When ZrVCr intermetallic [Imma] is calculated with r²SCAN, the elastic tensor component C$_{44}$ is 40.5 GPa, the elastic tensor component C$_{55}$ is 19.2 GPa and the elastic tensor component C$_{66}$ is 14.7 GPa.

We ran r²SCAN on Sc$_{4}$RhIr$_{2}$ intermetallic [R$\bar{3}$m] and found that its wavelength of the reflectance dip is 390 nm and its minimum reflectance of the dip is 37 %.

We ran r2SCAN shifted to the HSE06 gap on rubidium thallium tantalum fluoride (RbTl$_{2}$TaF$_{8}$) [P2/m] and found that its direct optical absorption onset E$_{onset}$ at 1 μm⁻¹ is 4.49 eV, its calculated offset of the absorption onset above the band gap is 0.26 eV, its direct optical absorption onset E$_{onset}$ at 10 μm⁻¹ is 5.34 eV, its direct contribution to the absorption coefficient at 589 nm is 0.00 per μm and its limiting efficiency of a 0.5-micrometre-thick solar cell based on the direct absorption spectrum is 0.0 %.

When La4SnBiTe2 [P2/m] is calculated with r2SCAN+rVV10, the La 5d orbital occupancy per atom is 2.0, the lanthanum 5d band centre (filled states only, Fermi level at zero) is -2.53 eV, the La 4f orbital occupancy per atom is 0.2, the lanthanum 4f band centre (filled states only, Fermi level at zero) is -1.84 eV, the Sn 5s orbital occupancy per atom is 1.4 and the tin 5s band centre (filled states only, Fermi level at zero) is -6.85 eV.

When La$_{4}$ZnAl$_{3}$ intermetallic [P4/mmm] is calculated with r²SCAN, the density of states at the Fermi level is 0.70 per eV per atom.

When C$_{18}$H$_{10}$Cl$_{2}$N$_{2}$ [P2$_{1}$/c] is calculated with r2SCAN+rVV10, the atomic volume is 10.0 Å3/atom. Experimentally, it has a volume of 10.05 Å³/atom (113 K, diffraction).

When Ba$_{2}$CaAu$_{4}$Ga$_{3}$ intermetallic [P$\bar{4}$m2] is calculated with r²SCAN, the ε$_{2}$ at 0.5 eV excluding the intraband (Drude) term is 69, the ε$_{2}$ at 0.75 eV excluding the intraband (Drude) term is 58, the ε$_{2}$ at 1 eV excluding the intraband (Drude) term is 31, the ε$_{2}$ at 1.25 eV excluding the intraband (Drude) term is 25, the ε$_{2}$ at 1.5 eV excluding the intraband (Drude) term is 22 and the ε$_{2}$ at 2 eV excluding the intraband (Drude) term is 16.

We ran HSE06 on AgAu3Zn [P-1] and found that its calculated band gap is 0.00 eV.

We ran r²SCAN on Ti$_{2}$Ni$_{2}$Al intermetallic [P4$_{2}$/mnm] and found that its reflectivity for light of wavelength 450 nm is 58 %, its reflectivity for light of wavelength 550 nm is 59 %, its reflectivity for light of wavelength 633 nm is 62 % and its reflectivity for light of wavelength 650 nm is 62 %.

When C$_{8}$H$_{18}$I$_{4}$Si$_{2}$ [P$\bar{1}$] is calculated with r2SCAN+rVV10, the calculated direct band gap is 3.24 eV and the calculated E$_{g}$ (with SOC) is 3.16 eV.

When Ni2AuAl [P4/mmm] is calculated with r²SCAN, the shortest Ni–Al bond length is 2.44 angstrom and the shortest Ni–Au bond length is 2.68 angstrom.

When Ba$_{3}$Pt$_{2}$Ag$_{2}$Zn$_{4}$ intermetallic [P$\bar{3}$m1] is calculated with r²SCAN, the width of the hyperbolic region is 0.00 eV and the interband ε$_{2}$ averaged over 800–2500 nm is 26.

When EuSeO3 [Pnma] is calculated with r²SCAN, the atomic volume is 14.9 Å3/atom.

When VCo$_{2}$Pd intermetallic [R$\bar{3}$m] is calculated with r²SCAN, the V 3d orbital occupancy per atom is 3.9, the vanadium 3d band centre (filled states only, Fermi level at zero) is -2.51 eV, the Co 3d orbital occupancy per atom is 7.8, the cobalt 3d band centre (filled states only, Fermi level at zero) is -2.50 eV, the Pd 4d orbital occupancy per atom is 9.2 and the palladium 4d band centre (filled states only, Fermi level at zero) is -4.10 eV.

When thallium iodide (TlI) [Fm$\bar{3}$m] is calculated with HSE06, the calculated band gap is 2.59 eV. In experiments on TlI (Cmcm), the band gap is 2.8 eV.

When SrCaPt$_{4}$ intermetallic [F$\bar{4}$3m] is calculated with r²SCAN, the zz component of the Sr electric-field-gradient tensor in its principal axis system is 0.00 ×10²¹ V/m² and the zz component of the Ca electric-field-gradient tensor in its principal axis system is 0.00 ×10²¹ V/m².

We ran r2SCAN+rVV10 on C$_{8}$H$_{4}$N$_{2}$S$_{2}$ [P2$_{1}$/c] and found that its energy offset between the first and second valence bands is 0.00 eV.

When La$_{3}$AlSn intermetallic [C2/m] is calculated with r²SCAN, the La 5d orbital occupancy per atom is 2.1, the lanthanum 5d band centre (filled states only, Fermi level at zero) is -1.29 eV, the La 4f orbital occupancy per atom is 0.1, the lanthanum 4f band centre (filled states only, Fermi level at zero) is -0.93 eV, the Al 3p orbital occupancy per atom is 2.2 and the aluminum 3p band centre (filled states only, Fermi level at zero) is -1.51 eV.

We ran r2SCAN shifted to the HSE06 gap on lithium iridium oxide (Li$_{7}$IrO$_{6}$) [R3] and found that its calculated offset of the absorption onset above the band gap is 0.05 eV, its direct optical absorption onset E$_{onset}$ at 10 μm⁻¹ is 1.67 eV, its direct contribution to the absorption coefficient at 589 nm is 12 per μm and its limiting efficiency of a 0.5-micrometre-thick solar cell based on the direct absorption spectrum is 25.4 %.

We ran r²SCAN on LaMg$_{4}$Ir$_{2}$ intermetallic [P4$_{2}$/mnm] and found that its density of states at the Fermi level with spin-orbit coupling is 0.34 per eV per atom and its cohesive energy with SOC is 3.77 eV/atom.

We ran r²SCAN on MgNiPdIn intermetallic [F$\bar{4}$3m] and found that its wavelength of the reflectance dip is 420 nm and its minimum reflectance of the dip is 39 %.

We ran HSE06 on tantalum oxide (Ta$_{12}$O$_{29}$) [C2/m] and found that its calculated band gap is 0.00 eV.

When tungsten nickel silicide (WNi$_{2}$Si$_{3}$) [Pmc2$_{1}$] is calculated with r²SCAN, the atomic volume is 12.8 Å3/atom.

When Mn$_{4}$Ni$_{2}$GeSi [P$\bar{4}$m2] is calculated with r²SCAN, the zz component of the Ni electric-field-gradient tensor in its principal axis system is 1.18 ×10²¹ V/m², the EFG asymmetry parameter η at the Ni site is 0.27, the magnitude of the Ni quadrupole coupling constant is 4.62 MHz, the highest nuclear quadrupole resonance frequency of nickel is 2.34 MHz, the zz component of the Ge electric-field-gradient tensor in its principal axis system is 3.68 ×10²¹ V/m² and the EFG asymmetry parameter η at the Ge site is 0.00.

When Cs$_{2}$Sn(NH$_{2}$)$_{6}$ [P$\bar{3}$] is calculated with r2SCAN+rVV10, the basal-plane hole effective mass is 2.1 m0.

We ran r2SCAN shifted to the HSE06 gap on magnesium niobium vanadium oxide (MgNbVO$_{6}$) [P4$_{2}$nm] and found that its static index of refraction (electronic only) is 2.56, its ε$_{∞}$ is 6.54, its real refractive index (589 nm) is 2.82, its birefringence Δn at long wavelengths is 0.053, its optical anisotropy Δn (589 nm) is 0.023 and its direct optical absorption onset E$_{onset}$ at 1 μm⁻¹ is 2.67 eV.

When cesium yttrium selenide (CsYSe$_{4}$) [P4/nbm] is calculated with r2SCAN+rVV10, the atomic volume is 29.2 Å3/atom.

We ran r²SCAN on BaPt intermetallic [Cmcm] and found that its reflectivity for light of wavelength 450 nm is 43 %, its reflectivity for light of wavelength 550 nm is 44 %, its reflectivity for light of wavelength 633 nm is 43 % and its reflectivity for light of wavelength 650 nm is 43 %.

We ran r²SCAN on Rb$_{2}$GaTe$_{3}$O$_{12}$ [R$\bar{3}$m] and found that its plasma energy ħω_p is 1.08 eV, its RMS Fermi velocity is 1.40 ×10⁵ m/s, its interconnect figure of merit ρλ is 60.3 ×10⁻¹⁶ Ω m², its plasma frequency along the direction where it is lowest is 0.85 eV, its highest plasma frequency ω$_{p}$ in any direction is 1.45 eV and its best-axis ρλ is 35.9 ×10⁻¹⁶ Ω m².

When K3Na3CuBr8 [C2/m] is calculated with r2SCAN+rVV10, the hole mass along the b-axis is 1.8 m0.

When BaY$_{2}$Ag$_{3}$ intermetallic [P4/mmm] is calculated with r²SCAN, the real permittivity ε′ at 633 nm is -0.85 and the imaginary part of the dielectric function at 633 nm is 4.7.

When Y$_{2}$C$_{2}$Te [C2/c] is calculated with r²SCAN, the elastic tensor component C$_{44}$ is 35.7 GPa, the elastic tensor component C$_{55}$ is 49.3 GPa, the elastic tensor component C$_{66}$ is 53.6 GPa, the elastic tensor component C$_{15}$ is -0.3 GPa, the elastic tensor component C$_{25}$ is -21.4 GPa and the elastic tensor component C$_{35}$ is 14.7 GPa.